Crystal & Symmetry & System & Method & Result & measured \\
\hline
ordered Ta$_{0.5}$Nb$_{0.5}$As & Imm2 & - & DFT (PBEsol) & unit-cell edge length a 3.426 Å; unit-cell parameter b 3.445 Å; unit-cell edge length c 11.60 Å; ρ 10.28 g/cm^3; ⟨d$_{NN}$⟩ 2.599 Å; min. internuclear distance 2.597 Å & - \\
alpha-lead fluoride(001) & - & 11.5 Å thick & DFT (PBE) & surface formation energy 0.16 J/m^2 & - \\
CSi$_{2}$(110) & Imma & 6.4 Å thick & DFT (PBE) & ionization potential (IP) 4.97 eV & - \\
α-La$_{3}$Al$_{11}$ & - & - & DFT (r2SCAN) & unit-cell edge length a 4.424 Å; unit-cell parameter b 10.09 Å; unit-cell edge length c 13.13 Å & a = 4.431 Å (diffraction, on the paper's own axes) \\
MgZnO2 & P3m1 & - & PBE0@PBE & calculated electronic band gap 4.22 eV & MgZnO2 (alloy, P63mc): band gap 4.5 eV (film) \\
Y$_{2}$AlSi$_{2}$(100) & Immm & 4.1 Å thick & MACE-MPA-0 (machine-learned potential) & surface formation energy 1.26 J/m^2 & - \\
L12 Fe$_{3}$Pt(111) & Pm$\bar{3}$m & 4.2 Å thick & DFT (PBE) & magnetization M 2.22 μ_B/atom & - \\
InGaO$_{3}$ & P6$_{3}$/mmc & neutral fluorine at an interstitial site, periodic cell with 30 atoms & DFT (PBE) & largest displacement magnitude among host-lattice atoms 1.649 Å & - \\
In3AlO6 & R3 & neutral Al-on-In antisite (site 1 of 3), 40-atom cell & HSE06@PBE & calculated largest eigenvalue gap in the neighborhood of the Fermi level 3.522 eV; calculated energy gap between occupied and unoccupied states 3.522 eV & - \\
defect chalcopyrite manganese thiogallate & - & zinc substituting for gallium (site 2 of 2), doped with 25% zinc & DFT (PBE) & unit-cell edge length a 5.383 Å; unit-cell edge length c 10.64 Å; average distance from the impurity site to the 4 nearest atoms 2.350 Å; volumetric strain based on volume per atom -2.093 % & - \\
W$_{2}$PtCuAl$_{8}$ & P4/mmm & neutral missing tungsten atom (next to 8 Al and 2 Pt), periodic cell with 24 atoms & DFT (r2SCAN) & density of states within about 0.4 eV of the Fermi energy 0.329 states/eV per atom & - \\
Ge$_{2}$SiN$_{4}$ & R3m & - & hybrid DFT (HSE06) & calculated largest eigenvalue gap in the neighborhood of the Fermi level 3.264 eV; calculated energy gap between occupied and unoccupied states 3.264 eV & - \\